Simulation summary

Formula & Space group & Case & Method & Result & observed \\
\hline
Cd1 Mg1 Se1 Te1 & R3m & at 2 GPa & HSE06 & calculated E$_g$^dir 1.885 eV & - \\
Ir3InAl2 & P4/mmm & - & PBEsol & frequency of the lowest Γ-point optical mode (negative values denote imaginary frequencies) 69.09 cm-1; phonon contribution to the basal-plane electrical resistivity at room temperature 5.014 μΩ cm; e-ph resistivity at room temperature (I ∥ c) 5.694 μΩ cm; electron-phonon coupling constant λ 0.175; electron mean free path at room temperature 35.49 nm & - \\
B11 TiAu & - & - & HISS & V/N 16.6 Å3/atom & TiAu (Pm-3m): volume 17.23 Å³/atom (diffraction) \\
Bi1 K1 Li6 O6 & R-3m & - & LDA & calculated electronic band gap 1.68 eV & - \\